DFT results

We ran PET-OMAD-S+D3(BJ) (machine-learned potential) on Sn3P4 [P-43m] (+0.8% biaxial strain in the (111) plane) and found that its volume is 23.5 Å³/atom.

When CoCu3 [Cmmm] is calculated with DFT-PBEsol, the lowest Γ-point phonon frequency excluding acoustic modes (imaginary reported as negative) is 122.0 cm-1.

We ran SG4 on Ti4NbGa3 [I4/mmm] and found that its optical reflectance for 589 nm light is 58.66 %, its refractive index at 589 nm is 3.913, its optical constant k at λ = 589 nm is 3.705, its refractive index at 193 nm is 1.323 and its optical constant k at λ = 193 nm is 2.340.

We ran AM05 on barium manganese arsenide [I4/mmm] and found that its D(E) averaged from about 0.2 eV below to about 0.2 eV above EF is 0.224 states/eV per atom and its largest single-site spin moment (m_max) is 3.070 Bohr magnetons. Experimentally, it has an ordered moment of 3.88 μB (tetragonal ThCr2Si2-type, for Mn, 10 K, neutron powder diffraction).

When ZnAc2O4 [I4/mmm] (+1% biaxial strain in the (001) plane, other dimensions held) is calculated with HSE06+BSE, the binding energy of the lowest zero-momentum exciton is 0.366 eV and the refractive index at 589 nm including excitonic effects is 2.104.

We ran DFT (r2SCAN) on Fe4Si3Ge3 [C222] (-0.75% uniaxial strain along [001]) and found that its largest Fe–ligand distance in the first coordination shell is 2.933 Å and its strain averaged over the two transverse directions is 0.177 %.

When FeGaI6 [Cm] is calculated with GW (G0W0 from r²SCAN), the calculated bandgap is 3.25 eV.

When NaYIn2Br6 [R3] is calculated with DFT-PBEsol, the G_VRH is 4.52 GPa, the VRH-averaged elastic modulus E is 12.38 GPa, the elastic tensor component C11 is 26.52 GPa, the elastic tensor component C12 is 19.65 GPa and the elastic tensor component C13 is 12.20 GPa.

When TaW2ReS8 [Cm] is calculated with r²SCAN-L (remark: doubtful: it includes the strain energy of another functional's geometry), the formation enthalpy is -0.85 eV/atom.

We ran DFT (LDA) on VFe3 [Pm-3m] (remark: doubtful) and found that its net spin moment is 0.96 Bohr magnetons per atom.

We ran DFT (r2SCAN) on yttrium orthotantalate [Cmc21] and found that its incompressibility is 120 GPa.

When Hf10Ga6N [P-31m] is calculated with PET-MAD-S 1.6 (machine-learned potential), the G_VRH is 75.27 GPa, the VRH-averaged elastic modulus E is 184.9 GPa, the elastic tensor component C11 is 243.1 GPa, the elastic tensor component C12 is 75.65 GPa, the elastic tensor component C13 is 60.68 GPa and the elastic tensor component C33 is 163.4 GPa.

When K4AuI2Cl [Cmmm] is calculated with DFT (r2SCAN), the volume is 39.9 Å³/atom.

We ran DD-RSH-CAM on Cd2AlIn3Se8 [R-3m] and found that its calculated bandgap is 1.56 eV.

When Li3AuZn [C2/c] is calculated with hybrid DFT (HSE06), the D(E) averaged from about 0.2 eV below to about 0.2 eV above EF is 0.278 states/eV per atom.

We ran hybrid DFT (HSE06) on orthorhombic indium orthovanadate (+1% biaxial strain in the (001) plane) and found that its calculated lowest direct bandgap is 4.822 eV, its strain energy Es is 1.616 meV atom⁻¹ and its average in-plane stress (tensile positive) is 1.897 GPa.

When Ba2Mg4PdPt [Pm] is calculated with MACE-MPA-0 (machine-learned potential), the formation enthalpy is -0.51 eV/atom.

We ran DFT (LDA) on Ni3Sn4 [C2/m] and found that its calculated bandgap is 0.00 eV. In the lab, it shows a band gap of 0 eV (metallic, no gap).

When Ba3Mn2O3S4 [P63] (on the lattice of Ba3V2O3S4) is calculated with HSEsol, the largest single-site spin moment (m_max) is 4.055 Bohr magnetons.

When Sc2YAlN4 [Cmm2] is calculated with DFT (r2SCAN), the formation enthalpy is -1.81 eV/atom.

We ran BEEF-vdW on WHfS2Te2 [P-3m1] (remark: doubtful: it includes the strain energy of another functional's geometry) and found that its formation enthalpy is -0.54 eV/atom.

We ran DFT (r2SCAN) on LaGa6Al [P4/mmm] (remark: doubtful) and found that its D(E) averaged from about 0.2 eV below to about 0.2 eV above EF is 0.357 states/eV per atom.

When Cs5LiSbAs [R3m] is calculated with LAK, the directionally averaged hole effective mass (harmonic mean) is 1.151 m₀.

When RhZn2Ga [P21/m] (-0.5% biaxial strain in the (001) plane) is calculated with PET-MAD-S 1.6 (machine-learned potential), the strain energy Es is 0.492 meV atom⁻¹ and the average in-plane stress (tensile positive) is -1.134 GPa.

When ScAlPAs [I41md] is calculated with TM, the calculated bandgap is 0.00 eV.

When Y2ScGaO6 [R-3] is calculated with DFT-PBEsol, the volume is 11.8 Å³/atom.

When Al4SnSb2Se [I-42m] is calculated with SCAN, the directionally averaged hole effective mass (harmonic mean) is 0.272 m₀.

We ran PBEsol+DMFT on PbCa2CuSi2O8 [P-3m1] and found that its largest long-lived d-shell local moment in the paramagnetic state is 0.921 Bohr magnetons and its maximum instantaneous local moment of a d shell is 0.963 Bohr magnetons.

We ran GFN1-xTB (tight binding) on PbGe14Si [P3m1] (at 3 GPa) and found that its volume is 24.1 Å³/atom.

We ran PBEsol+U on C15 EuRh2 (-3.6% biaxial strain in the (001) plane) and found that its net spin moment is 2.19 Bohr magnetons per atom.

We ran SevenNet-l3i5+D3(BJ) (machine-learned potential) on CO2 [Pnma] (started as Pna21) (remark: doubtful: it relaxed to a cell whose proportions differ from the given one's by over 8%) and found that its formation enthalpy is -1.32 eV/atom.

When Ba2MnZn2As2O2 [I4/mmm] (spins ferromagnetic) is calculated with hybrid DFT (HSE06), the net spin moment is 0.55 Bohr magnetons per atom.